Formula, Theory, Spin moment at the Fe site [μB], experimental value
1T-iron(II) iodide, revTPSS, 3.42, ordered moment = 3.7 μB (for Fe)